compound; space group; system; theory; remark; result; experimental value
SnSi11; Cm; -; DFT (LDA); doubtful: the gap is so narrow that the bands may be inverted; me* 0.27 m0; -
beta-nickel sulphide; -; -; DFT (LDA); -; density of states N(E) averaged over approximately EF ± 0.2 eV 0.456 states/eV per atom; -
Li2 O8 Pd3 Te1; R-3m, no. 166; -; SevenNet-l3i5 (machine-learned potential); -; atomic volume 12.5 Å³ per atom; -
Cl1 H1 Li2; R-3m, no. 166; +2% [1-100] uniaxial strain; DFT-PBEsol; -; strain averaged over the two transverse directions -0.523 %; -
TaVMoO8; Cm; at 2.5 GPa; DFT-r2SCAN; -; atomic volume 13.1 Å³ per atom; -
Ge1 Te2 Zn1; R-3m, no. 166; -; SevenNet-0 (machine-learned potential); -; bulk modulus 48 GPa; -
Mn1 Sb2 Zn1; P4/nmm, no. 129; -; DFT-PBEsol; not the ground state; largest atomic spin magnetic moment 2.970 μB; -
phosphorus(III) bromide; P63, no. 173; -; rev-vdW-DF2; -; atomic volume 32.3 Å³ per atom; -
Al1 B3 N4; P-6m2, no. 187; -; DFT-HSE06; -; calculated band gap 3.78 eV; -
Re2 S7 Se1 V2; Pm, no. 6; -; PBE+D3(BJ); -; density of states N(E) averaged over approximately EF ± 0.4 eV 0.541 states/eV per atom; -
Pt2 Zn3; P63/mmc, no. 194; -; DFT-PBEsol; -; calculated band gap 0.00 eV; -
Al1 Ga2 Sb3; I-4m2, no. 119; -; PET-OMAD-S+D3(BJ) (machine-learned potential); -; "G_Hill 27.25 GPa; Young's modulus E in the Hill approximation 69.99 GPa; elastic stiffness coefficient c11 96.33 GPa; elastic stiffness coefficient c12 23.56 GPa; elastic stiffness coefficient c13 42.38 GPa; elastic stiffness coefficient c33 77.85 GPa"; -
Li2 Nb1 O6 Ta1; R3, no. 146; pressure: 12 GPa; HSE06@PBE; -; calculated lowest direct band-gap energy E_dir 5.957 eV; -
BaCaPt3O8; R3m; -; DFT-PBEsol; -; hole effective mass (harmonic mean over directions) 2.569 m0; -
Ag1 Au1 Li2 Sn2; P-6m2, no. 187; +1% isotropic strain within the (0001) plane; DFT (LDA); -; strain along the (0001) plane normal -0.555 %; -
Hf3TiN4; C2/m; +1.5% biaxial strain in the (010) plane; DFT-r2SCAN; -; density of states N(E) averaged over approximately EF ± 0.2 eV 0.372 states/eV per atom; -
4H-carborundum; -; P63mc (form 1) before relaxation; GW (G₀W₀@PBE); -; calculated band gap 3.06 eV; band gap = 3.26 eV (4H, 300 K)
B2 NiGa; Pm-3m, no. 221; -; DFT-PBEsol; -; atomic volume 12.0 Å³ per atom; volume = 12.09 Å³/atom (diffraction)
C1 Ge2 Sn3; P3m1, no. 156; -; rev-vdW-DF2; -; "length of lattice vector a 3.537 Å; unit-cell parameter c 12.96 Å; density 6.069 g/cm^3; average nearest-neighbor distance 2.376 Å; distance from germanium to the closest atom in its first coordination shell 1.928 Å; largest Ge–ligand distance in the first coordination shell 2.779 Å"; -
Al1 Ga2 N6 Sc3; Cm, no. 8; -; DFT-PBEsol; -; calculated band gap 2.37 eV; -
SnPbGe2Se4; Pm; +2.25% biaxial strain in the (001) plane, other dimensions held; rVV10; -; "hole effective mass (harmonic mean over directions) 0.498 m0; E_strain 6.730 meV/atom; mean in-plane normal stress in the tension-positive convention 1.699 GPa"; -
Co3 Cu4 Ni1; C2, no. 5; -; DFT-PBEsol; -; "length of lattice vector a 4.983 Å; b lattice parameter 9.896 Å; unit-cell parameter c 4.309 Å; density 9.372 g/cm^3; average nearest-neighbor distance 2.455 Å; cell angle beta (conventional cell) 125.3 °"; -
Cu1 Na1 S4 Y2; Cmcm, no. 63; -; DFT-PBEsol; -; lowest zone-center optical phonon frequency (negative if imaginary) 32.87 cm⁻¹; -
LaLuAl2O6; R32; +3% biaxial strain in the (0001) plane, other dimensions held; DFT-PBE; -; calculated band gap 4.61 eV; -
alpha-LiAlO2; R-3m; +2.4% biaxial strain in the (0001) plane; GW (G₀W₀@PBE); -; calculated band gap 8.47 eV; -
Hf2 O6 Sn1 Sr1; P4/mmm, no. 123; -; DFT-PBEsol; doubtful; me* 0.47 m0; -
BaSrZr2O6; P4/mmm; -; DFT-PBE; -; atomic volume 14.8 Å³ per atom; -
β-titanium(III) bromide; P63/mcm, no. 193; +3.6% equibiaxial strain in (0001), other strain components zero; PBE+D3(BJ); -; net magnetization 0.06 Bohr magnetons per atom; -
Ba2 Hf1 O6 Zr1; P4/mmm, no. 123; -1% [110] uniaxial strain; DFT-PBEsol; -; total (electronic + ionic) dielectric constant 52.8; -
Au2 Pb1; Fd-3m, no. 227; -; DFT (LDA); -; "Voigt-Reuss-Hill Poisson ratio ν_VRH 0.386; longitudinal sound velocity vl (polycrystalline) 3.243 km/s; aggregate shear-wave velocity VS 1.399 km/s; θD from the mean sound velocity 172.2 K"; Au2 Pb1 (low-temperature primitive orthorhombic, Pbcn): Debye temperature = 133 K (calorimetric, low-temperature heat capacity)
Br1 I2 Rb3; P4/mmm, no. 123; -; PET-OMAD-S (machine-learned potential); -; lowest zone-center optical phonon frequency (negative if imaginary) 27.25 cm⁻¹; -
Cr1 Cu1 O1 S1; Pm, no. 6; [010]–[100] shear strain: +3.6%; DFT-PBEsol; -; net magnetization 0.00 Bohr magnetons per atom; -